Calculated properties

DFT (LDA) predicts that an atomically thin sheet of CrSeBr in P3m1 (2L) has an energy of cleavage of 0.17 J m-2.

DFT (LDA) predicts that a (10-11) film of RhPt (about 9 Å thick ({533} on the underlying cubic axes)) has a DOS within ~0.2 eV of EF of 1.786 states/eV per atom.

DFT-PBEsol gives the (010) surface of MgHgS2 in Cm (4.1 Å film) a CBM depth below vacuum of 3.96 eV.

PET-OMat-S (machine-learned potential) gives Cu substituting for Mn in Mn2Ga5 in P4/mbm (1 in 12) a ΔE_sub of 0.70 eV.

mBEEF gives Ta3AsP2(11-20) surface in P-6m2 (slab thickness = 9.9 Å) a vacuum work function of 4.40 eV.

DFT-HSE06 predicts that Ti in P6/mmm has a theoretical bandgap of 0.00 eV. In experiments on Ti (P63/mmc), the band gap is 0 eV (a metal, no gap).

HSEsol gives SnIn2Br2I2(110) surface in C2/m (slab thickness = 12.4 Å) a theoretical lowest direct band-gap energy E_dir of 2.409 eV.

HSEsol predicts that a (110)-cut slab of MoNb4 (roughly 10 Å in thickness, corresponding to a {310} face of the cubic parent) has a vacuum work function of 3.76 eV.

LDA (VWN) gives spinel CdIn2O4 in Fd-3m a theoretical largest Eg near the Fermi energy of 0.946 eV and a theoretical occupied-unoccupied gap of 0.946 eV.

DFT-PBEsol gives V3KSb5 in P6/mmm a DOS within ~0.4 eV of EF of 0.600 states/eV per atom.

SevenNet-l3i5+D3(BJ) (machine-learned potential) predicts that GaInSb2(110) surface in Pmc21 (slab thickness = 15.4 Å) has a specific surface energy of 0.51 J m-2.

DFT-HSE06 gives RuSeTe in P21/c a lattice parameter along the a axis of 6.380 Å, a b of 6.178 Å, a cell parameter along the c axis of 6.390 Å, a mass density of 8.394 g cm⁻³, a mean NN distance of 2.526 Å and a ∠(a, c) of the conventional cell of 104.9 degrees.